First-principles data

| Compound | Symmetry | Case | Method | Remark | Cell volume per atom [Å³ per atom] | observed |
|---|---|---|---|---|---|---|
| Ir (iridium) | - | - | PBE | - | 14.5 | volume 14.15 Å³/atom (diffraction) |
| rocksalt vanadium monohydride | - | - | LDA | - | 7.3 | - |
| ordered Mg0.75Zn0.25Te | P-43m, #215 | - | r2SCAN | doubtful | 32.4 | - |
| As2Se3 (diarsenic triselenide) | C2/m, #12 | +1.5% biaxial strain parallel to (100) | LDA | - | 22.6 | unstrained As2Se3 (C2/m): volume 23.13 Å³/atom (diffraction) |
| HfNb3N4 | Imm2, #44 | +3% biaxial strain parallel to (100) | PBEsol | - | 11.1 | - |
| B2 TiZn | Pm-3m | - | PW91 | - | 15.3 | - |
| ReSTe | F-43m, #216 | - | r2SCAN | - | 21.7 | volume 21.19 Å³/atom (diffraction) |
| Cd3SeTe2 | I-4m2, #119 | -0.8% biaxial strain parallel to (001) | PBEsol | - | 32.0 | - |
| cubic perovskite lead(II) titanate | - | - | PBEsol | - | 12.0 | PbTiO3 (P4mm): volume 12.67 Å³/atom (158 K, diffraction) |
| wurtzite zinc monoselenide | P63mc, #186 | - | SevenNet-0 (machine-learned potential) | - | 23.7 | volume 22.39 Å³/atom (diffraction) |
| ordered Cd0.5Zn0.5S0.5Se0.5 | P3m1, #156 | at p = 4 GPa | PET-OMAD-S (machine-learned potential) | - | 22.1 | - |
| half-Heusler TiNiGe | - | - | r2SCAN | - | 14.8 | - |